First-principles data

Compound	Space group	System	Theory	V/N [Å^3/atom]	measured
Bi3SbTe6	Cm	-	PBE+D3(BJ)	33	-
LaIr3Si2	P6/mmm	at 5 GPa	r2SCAN meta-GGA	16	-
YCaSbS	P4/mmm	-	DFT (PBEsol)	26	-
beta-titanium	-	-	DFT (PBE)	17	volume = 17.68 Å³/atom (298 K, diffraction)
WTaTe4	P-6m2	-3% biaxial strain in the (0001) plane	DFT-LDA	24	-
Bi2ScYO6	R3	-	DFT (PBEsol)	15	-
WPtPd2Si4	Pm	-	DFT (PBE)	15	-
zirconium(IV) oxide (ZrO2)	Pbcn	-	PET-OMat-S (machine-learned potential)	13	ZrO2 (P21/c): volume = 11.73 Å³/atom (298 K, diffraction)